Computed values

Q: What does DFT-r2SCAN give for BeAlGaTe4 [I-4] (1 + 1 superlattice)?
A: The hole conductivity effective mass (directional harmonic mean) is 0.307 m0.

Q: What does DFT-PBEsol give for MgPb$_2$SnS$_4$ [No. 12] (remark: doubtful: the gap is so narrow that the bands may be inverted)?
A: The hole conductivity effective mass (directional harmonic mean) is 0.257 m0.

Q: What does AM05 give for PbCdSTe [R3m]?
A: The hole conductivity effective mass (directional harmonic mean) is 0.514 m0.

Q: What does DFT-HSE06 give for hafnon (HfSiO$_4$)?
A: The hole conductivity effective mass (directional harmonic mean) is 2.280 m0.

Task: estimate the WC+SOC result for LaYZn2As2O2 [P4mm] (1 + 1 superlattice).
Answer: hole conductivity effective mass (directional harmonic mean) 0.285 m0

Q: What does DFT-r2SCAN give for ScGaNb2O8 [P-1] (2 + 2 superlattice) (remark: doubtful)?
A: The hole conductivity effective mass (directional harmonic mean) is 2.980 m0.

Q: What does DFT-PBEsol give for BaLi$_2$O$_2$ [No. 141]?
A: The hole conductivity effective mass (directional harmonic mean) is 1.079 m0.

Task: estimate the r²SCAN+D3(BJ) result for Na$_2$SrCaSb$_2$ [No. 115] (1/1 superlattice) (remark: doubtful).
Answer: hole conductivity effective mass (directional harmonic mean) 3.492 m0

Task: estimate the DFT-r2SCAN result for NaCaSb [No. 216].
Answer: hole conductivity effective mass (directional harmonic mean) 1.825 m0

Task: estimate the DFT-PBEsol result for Sc$_2$SeSF$_2$ [No. 11] (4/4 superlattice) (remark: doubtful: the gap is so narrow that the bands may be inverted).
Answer: hole conductivity effective mass (directional harmonic mean) 0.514 m0

Q: What does DFT-r2SCAN give for chalcopyrite MgSiAs$_2$?
A: The hole conductivity effective mass (directional harmonic mean) is 0.265 m0.

Task: estimate the DFT-r2SCAN result for InAl2PSb2 [Imm2].
Answer: hole conductivity effective mass (directional harmonic mean) 0.195 m0

Task: estimate the DFT-PBEsol result for BeHgSi$_2$As$_4$ [No. 82].
Answer: hole conductivity effective mass (directional harmonic mean) 0.160 m0

Task: estimate the HSE06+D3 result for HfTiS$_4$ [No. 164] (3/3 superlattice).
Answer: hole conductivity effective mass (directional harmonic mean) 0.295 m0

Q: What does DFT-HSE06 give for Na$_2$GeO$_3$ [No. 36] (remark: doubtful)?
A: The hole conductivity effective mass (directional harmonic mean) is 3.314 m0.

Task: estimate the rSCAN result for LiHg$_2$InS$_4$ [No. 82].
Answer: hole conductivity effective mass (directional harmonic mean) 0.527 m0

Task: estimate the r²SCAN+D3(BJ)-ATM result for RbHTe [No. 11].
Answer: hole conductivity effective mass (directional harmonic mean) 0.779 m0 and Γ-point frequency of the computational cell's topmost phonon branch 2066 1/cm

Q: What does DFT-PBEsol give for ZrSnO$_4$ [No. 113] (2/2 superlattice)?
A: The hole conductivity effective mass (directional harmonic mean) is 1.744 m0.

Task: estimate the DFT-PBEsol result for Sn$_2$Sb$_2$O$_4$ICl [No. 38] (remark: doubtful: it relaxed to a cell whose proportions differ from the given one's by over 8%).
Answer: hole conductivity effective mass (directional harmonic mean) 0.803 m0, polycrystalline shear modulus in the Voigt-Reuss-Hill approximation 26.09 GPa, E$_{Hill}$ 65.30 GPa, Γ-point frequency of the computational cell's topmost phonon branch 509.9 1/cm, Poisson's ratio from the Hill-averaged bulk and shear moduli 0.252 and longitudinal wave velocity of the polycrystalline aggregate 3.580 km/s

Q: What does AM05 give for Ba$_4$CuAuAs$_2$ [No. 123] (1/1 superlattice)?
A: The hole conductivity effective mass (directional harmonic mean) is 0.189 m0.

Task: estimate the LMBJ result for SrCaMgH$_6$ [No. 164] (2/2 superlattice).
Answer: hole conductivity effective mass (directional harmonic mean) 0.679 m0

Q: What does TASK give for BaMgPH [No. 156]?
A: The hole conductivity effective mass (directional harmonic mean) is 0.687 m0.

Task: estimate the MS-B86bl result for Mg$_2$ZrTiO$_6$ [No. 146] (2/2 superlattice) (remark: doubtful).
Answer: hole conductivity effective mass (directional harmonic mean) 2.119 m0

Q: What does TASK give for ZrGeO4 [Cmmm]?
A: The hole conductivity effective mass (directional harmonic mean) is 1.758 m0.

Q: What does DFT-HSE06 give for Li3AgH4Se4 [P2]?
A: The hole conductivity effective mass (directional harmonic mean) is 0.720 m0.

Q: What does DFT-PBEsol give for CaIrO3-type MgGeO$_3$?
A: The hole conductivity effective mass (directional harmonic mean) is 1.727 m0.

Q: What does rSCAN give for Ba$_2$MoWO$_8$ [No. 13] (2/2 superlattice) (remark: doubtful)?
A: The hole conductivity effective mass (directional harmonic mean) is 3.161 m0.

Q: What does DFT-PBEsol give for TiFeIrAl [F-43m] (remark: doubtful: the gap is so narrow that the bands may be inverted)?
A: The hole conductivity effective mass (directional harmonic mean) is 0.221 m0.

Q: What does DFT-r2SCAN give for In2GaAlSb2As2 [Cm] (2 + 2 superlattice)?
A: The hole conductivity effective mass (directional harmonic mean) is 0.079 m0.

Q: What does GAM give for Ba$_2$OTe [No. 129]?
A: The hole conductivity effective mass (directional harmonic mean) is 0.750 m0.

Q: What does DFT-r2SCAN give for In$_2$NbVO$_8$ [No. 38] (1/1 superlattice)?
A: The hole conductivity effective mass (directional harmonic mean) is 1.671 m0.

Task: estimate the DFT-r2SCAN result for hübnerite (manganese tungsten oxide) (remark: not the ground state).
Answer: hole conductivity effective mass (directional harmonic mean) 1.045 m0 and maximum local spin moment 4.286 μB
As measured, it has an ordered moment of 4.5 μB (wolframite, monoclinic P2/c, for Mn, 9 K, neutron diffraction).